DFT results

SnSe containing 10^18.9 Na atoms/cm³, grown at 400 °C and anion richness 1 (0 = anion-poor, 1 = anion-rich) / HSE (33% exact exchange) defect energies in mass action / log₁₀ of the free-hole density n_h in cm⁻³ 18.95 / supersaturation (μ − μ_sat) -0.0884 eV
Ba-doped Al₆Ga₁₆In₁₄N₃₆ layer with a thickness of 6 nm / HSE06 with charge correction, with the valence edge from PBE+U shifted to HSE06 / defect level position above E_v 1.141 eV
NaScSe2 [R-3m] / r2SCAN+rVV10 / volumetric mass density 4.16 g/cc / energy above the lowest-energy combination of other phases -144 meV per atom / cohesive energy of the solid 4.53 eV/atom
tantalum borate (TaBO₄) [I4₁/amd] / r²SCAN / bulk modulus B_0 299 GPa
ZnTe containing 10^18.3 Li atoms/cm³, grown at 1000 °C and anion richness 0.95 (0 = anion-poor, 1 = anion-rich) / HSE (33% exact exchange) defect energies with mass action (remark: in holes, at the solubility limit) / log10 of the doping limit per cubic centimeter 19.64
Mg₂AlO₂(PO₄) [C2/m] / G0W0 from r2SCAN / smallest vertical quasi-particle gap at the G₀W₀ level with an r²SCAN reference 7.97 eV / G₀W₀/r²SCAN gap difference E_g(direct) − E_g(fundamental) 0.01 eV
−2%-strained Ga₂In₂AsSb₃ / VASP (HSE06, coarse mesh) / radiative recombination constant B 0.496 10⁻¹⁰ cm³/s / direct electron Auger coefficient Cn (log10) -25.87 cm⁶/s / height of the lowest X or L conduction-band minimum -0.00838 eV
Si: silicon with 2 As added and 3 Si removed, structure 0c01b8 / r²SCAN / total energy change from the initial state -1.19 eV
β-lithium phosphate / r²SCAN / volumetric mass density 2.51 g/cc / energy above the lowest-energy combination of other phases -151 meV per atom / cohesive energy of the solid 5.02 eV/atom; vs experiment: density = 2.46 g/cm³ (lithiophosphate, measured specific gravity)
KCoO2 [P4/nmm] / HSE06 / computed band-gap energy 3.25 eV
Mo Σ5(310) with two B / our DFT code (PBE) / GB energy -1.88 J m⁻² / embrittlement energy -0.867 eV per solute / grain-boundary expansion e_GB 0.477 Å
iridium ditelluride (IrTe₂) [C2/m] / r²SCAN / formation energy from the elements -0.34 eV/atom
Li2BaO2 [C2/m] / r²SCAN / volumetric mass density 4.15 g/cc / cohesive energy of the solid 4.32 eV/atom
germanium with gallium and phosphorus concentrations of 10^19.9 and 10^16 cm⁻³ respectively, grown at 900 °C under a hydrogen partial pressure of 10^−4 bar and post-annealed at 600 °C / VASP (PBEsol with hybrid band edges) / log₁₀ of the free-hole density n_h in cm⁻³ 19.90 / thermal ionisation energy of the acceptor 0.00817 eV / log10 of the compensating charge concentration in cm⁻³ 15.82 / supersaturation (μ − μ_sat) -0.519 eV
Pr₃Pt₂P [Cmmm] / r²SCAN (remark: 4f moments left out) / net magnetic moment μ 0.00 μB/atom
RbPd₂P₂ [I4/mmm] / r²SCAN / formation energy from the elements -0.51 eV/atom
Li8HgCd3Cl16 [Pm], (001) surface / r2SCAN+rVV10 / ionization potential (semilocal DFT) 8.39 eV / electron affinity at the semilocal level 5.95 eV
NaAu4Pb [F-43m] / r²SCAN / computed band-gap energy 0.00 eV
TmPdGa₂ [Cmcm] / r²SCAN / mean atomic volume 17.8 Å³/atom; vs experiment: volume = 17.85 Å³/atom (diffraction)
YHS [P-6m2] / r2SCAN+D4 / mean atomic volume 15.0 Å³/atom
ordered Cs₀.₅Li₀.₅H [Cmce] / r²SCAN / incompressibility 15 GPa / modulus of rigidity 8 GPa / Young's modulus (Y) 20 GPa
YZrPd₂ [Pmmn] / r²SCAN / formation energy from the elements -0.77 eV/atom
K3PO4 [Pnma] / r²SCAN / formation energy from the elements -2.39 eV/atom; vs experiment: formation enthalpy = -1950.2 kJ/mol (298.15 K)
Cs₂Mg(OCN)₄ [I-42m] / r²SCAN / net magnetic moment μ 0.00 μB/atom
AcIrGaSn2 [I4mm] / r²SCAN / formation energy from the elements -0.71 eV/atom
Sc₂Ni₂Cl [P6₃/mmc] / r²SCAN / formation energy from the elements -0.81 eV/atom
hexagonal Laves phase YRu₂ / r²SCAN / formation energy from the elements -0.31 eV/atom
fcc thorium / PBE / volumetric mass density 12.02 g/cc / cohesive energy of the solid 6.29 eV/atom / D(E_F) 1.33 per eV per atom; vs experiment: density = 11.7 g/cm³ (cubic, 298 K), cohesive energy = 602 kJ/mol (sublimation enthalpy at 298 K)
zinc-blende GeSi [F-43m], (110) surface / r2SCAN+rVV10 / vacuum work function 5.09 eV
Ba3BiAlO3 [P21/m], (001) surface / DD-RSH-CAM, with the vacuum from r2SCAN+rVV10 / ionization energy (IE) calculated with the DD-RSH-CAM hybrid functional 3.85 eV / depth of the DD-RSH-CAM conduction band minimum below the vacuum level 2.04 eV
NaCaAs [Pnma] / r2SCAN+rVV10 / formation energy from the elements -1.04 eV/atom
Rb₂LiAsO₄ [Cmc2₁] / PET-MAD corrected by r2SCAN, by classical dynamics (remark: an upper limit) / log10 Li self-diffusivity (or upper limit) in MD simulations with a DFT-corrected force field at T = 600 K and 2% Li-site vacancy concentration -7.67 cm²/s / log₁₀ σ_Li (ionic, 600 K, 2% of Li sites vacant, value or upper limit) -3.34 log₁₀ of S/cm